We ran HSE06@PBE on trigonal Ga2AlAs3 (11-20) (#156) (d_slab = 6.0 Å) and found that its calculated band gap is 0.94 eV.

We ran DFT (PBEsol) on orthorhombic TiGeO4 (010) (#65) (d_slab = 16.3 Å) and found that its electron affinity is 6.79 eV.

We ran DFT (PBE) on the (010) surface of Ni3In2Sb2 (Cm) (10.2 Å film) and found that its mean distance to the closest neighbouring atom is 2.576 Å, its film thickness t from the outermost nuclear positions is 8.629 Å and its min. internuclear distance is 2.505 Å.

We ran r2SCAN+D3(BJ) on Rb2K2SeS4 (Cmm2) (remark: doubtful: it includes the strain energy of another functional's geometry) and found that its enthalpy of mixing ΔH_mix from the P-43m end members Rb4SeS4 and K4SeS4 is 3.787 meV per atom.

When a sheet of In2Ga2Se3S is calculated with PET-OMAD-S (machine-learned potential), the formation enthalpy is -0.49 eV atom⁻¹.

We ran DFT (PBEsol) on Ce substituting for Ge (site 1 of 5) in Si7Ge5N16 (P1) (1 in 5) (remark: doubtful) and found that its energy of substitution is -0.51 eV.

When hexagonal CoNi (11-20) (#187) (d_slab = 4.9 Å) is calculated with DFT (PBEsol), the net magnetic moment μ is 1.30 μB per atom.

We ran DFT (PBE) on a two-dimensional structure of Bi2InSbTe6 (remark: doubtful) and found that its electron affinity is 4.80 eV.

When rhombohedral InAl2GaO6 (#146) is calculated with DFT-LDA (remark: doubtful: it includes the strain energy of another functional's geometry), the formation enthalpy is -2.67 eV atom⁻¹.

Experiment gives undoped MoWS4 (alloy, P63/mmc) a band gap of 1.4 eV (photoluminescence at ambient conditions). We ran DFT (PBE) on vanadium on the molybdenum site in hexagonal MoWS4 (#187) (1 in every 4 substituted) and found that its calculated largest gap near E_F is 0.709 eV and its calculated highest occupied to lowest unoccupied eigenvalue gap is 0.000 eV.

We ran DFT (PBEsol) on monoclinic As2PN5 (#8) and found that its bulk modulus is 105 GPa.

We ran r2SCAN+D3(BJ) on a two-dimensional structure of hexagonal indium monosulfide (#194) (1L nanosheet) and found that its electron effective mass is 0.26 m_e.

When monoclinic HfTiZr2Si4O16 (#5) is calculated with MACE-MPA-0 (machine-learned potential), the formation enthalpy is -3.13 eV atom⁻¹.

When orthorhombic diplatinum silicide (#69) (+1.2% biaxial strain in the (110) plane) is calculated with DFT (PBE) (remark: doubtful), the DOS near E_F (about ±0.4 eV) is 0.280 states/eV per atom.

When orthorhombic Si5C2Ge3 (100) (#44) (d_slab = 7.0 Å) is calculated with DFT-LDA (remark: doubtful: it includes the strain energy of another functional's geometry), the surface energy is 1.29 J m-2.

When orthorhombic Sn2SiGeO8 (#71) is calculated with r2SCAN meta-GGA, the m_h* (harmonic average over directions) is 1.375 m_e, the Voigt–Reuss–Hill shear modulus is 126.7 GPa, the Young's modulus (Voigt–Reuss–Hill average) is 323.9 GPa, the highest Γ-point phonon frequency of the simulation cell is 834.7 cm-1 and the enthalpy of mixing ΔH_mix from the Cmmm end members SnGeO4 and SnSiO4 is 3.107 meV per atom.

When orthorhombic osmium diboride (#59) is calculated with DFT (PBEsol) (remark: doubtful: it includes the strain energy of another functional's geometry), the formation enthalpy is -0.23 eV atom⁻¹.

We ran MACE-MPA-0+D3(BJ) (machine-learned potential) on rhombohedral ScGaAl2O6 (#146) and found that its v_t (polycrystal) is 4.758 km/s and its Debye temperature from elastic constants is 743.2 K.

When a neutral Ca-on-Sr antisite in SrCaPBr (P4/mmm) (32-atom cell, from the pure elements) is calculated with DFT (PBE) (remark: doubtful: it includes the strain energy of another functional's geometry), the energy of formation is -0.20 eV.

When trigonal MgZnSSe (11-20) (#156) (d_slab = 10.1 Å) is calculated with DFT (PBE), the IP is 6.04 eV.

Experimentally, SbBr3 (orthorhombic) has a formation enthalpy of -260 kJ/mol (293 K). When monoclinic antimony tribromide (#12) is calculated with DFT (PBE) (remark: doubtful: it includes the strain energy of another functional's geometry), the formation enthalpy is -0.72 eV atom⁻¹.

When the neutral oxygen vacancy (4-fold site) in monoclinic LiYO2 (32-atom supercell, elemental reference states) is calculated with SCAN (remark: doubtful: it includes the strain energy of another functional's geometry), the energy of formation is 7.02 eV.

We ran DFT (PBEsol) on monoclinic LaYTa2O8 (#3) (remark: doubtful: it includes the strain energy of another functional's geometry) and found that its formation enthalpy is -3.34 eV atom⁻¹.

When Mg2CuAuF6 (Fm-3m) is calculated with DFT (PBEsol) (remark: doubtful: the cell and its end members may not have kept one structure), the enthalpy of mixing ΔH_mix from the Pm-3m end members MgAuF3 and MgCuF3 is 0.469 meV per atom.